Computed values

Na6H4ClF (C2/m, no. 12) | evGW0@r2SCAN | calculated bandgap 7.02 eV
yttrium iridium boride Y2Ir6B (Fm-3m, no. 225), (001)-plane biaxial strain: +1% | r²SCAN | calculated bandgap 0.00 eV
SnHg4Se2Te3 (Imm2, no. 44) | r²SCAN | calculated bandgap 0.00 eV
GaIn2SbN4 (Amm2, no. 38) | HSE06 | calculated bandgap 0.00 eV
C14 Laves phase Re2U, under uniaxial strain of +2% in the [0001] direction | r²SCAN | calculated bandgap 0.00 eV
magnesium aluminum oxide Mg2Al2O5 (P6_3/mmc, no. 194) | RS-DDH | calculated bandgap 6.70 eV
Na2CdGeS4 (I-42m) | B1WC | calculated bandgap 2.66 eV
indium molybdenum tungsten selenide InMoW2Se3 (P2_1/m, no. 11) | HSE06 | calculated bandgap 0.00 eV
Mg3AsCl3 (Pm, no. 6) | HSE06 | calculated bandgap 2.35 eV
CsKInBi (R3m) | HSE12 | calculated bandgap 0.70 eV
Nb3TaAs4Se4 (C2, no. 5), at 2.5 gigapascals | HSEsol | calculated bandgap 0.00 eV
Fe-Pd compound Fe3Pd4 (R3, no. 146) | PBEsol+DMFT | calculated bandgap 0.00 eV
sodium copper nitride Na5CuN2 (I4/mmm, no. 139), at 6 gigapascals | r²SCAN | calculated bandgap 0.00 eV
scandium niobium oxide ScNbO4 (C2/c, no. 15) | QSGW | calculated bandgap 6.07 eV [experiment: ScNbO4 (P2/c): optical gap = 4.8 eV (from a fit with excitons, not a Tauc plot, at room temperature, by diffuse reflectance, on a powder)]
LiCd2GaSe3S (Cm), Cm order with 50% unlike pairs | AM05 | calculated bandgap 0.96 eV
La2Zr2O7 (C2/m) | GW (G₀W₀@PBEsol) | calculated bandgap 5.56 eV
MoReS2Te2 (Imm2), +1.6% biaxial strain in the (001) plane | rev-vdW-DF2 | calculated bandgap 0.00 eV
HfTiO4 (P-421m), -0.5% biaxial strain in the (001) plane | LDA | calculated bandgap 2.30 eV [experiment: HfTiO4 (orthorhombic, Pbcn): optical gap = 3.42 eV (film, annealed, indirect allowed transition, XPS Hf:Ti 0.38:0.62, optical absorption)]
terbium manganese antimonide TbMnSb2 (P4/nmm, no. 129) | HISS | calculated bandgap 0.00 eV
TiNa2FCl4 (P4/mmm, no. 123) | HSE06 | calculated bandgap 2.55 eV
magnesium scandium manganese sulfide Mg2Sc3MnS8 (R-3m, no. 166), at 3 gigapascals | HSE06 | calculated bandgap 0.00 eV
MnCo3Pd (Imm2) | HSE06 | calculated bandgap 0.00 eV
Ti-Ni-Zn compound Ti2NiZn5 (I4/mmm, no. 139), biaxially strained by +1% in the (110) plane, cell otherwise fixed | r2SCAN+rVV10 | calculated bandgap 0.00 eV
Hf-Cd-Hg-Ga compound Hf3CdHg2Ga6 (C2/m, no. 12) | BLYP | calculated bandgap 0.00 eV